In experiments on FePd3 (Pm-3m), the saturation moment per atom is 1.09 μB (experimental moment per formula unit). DFT (LDA) gives L12 FePd₃ (Pm3̄m) a magnetization M of 1.05 μB/atom.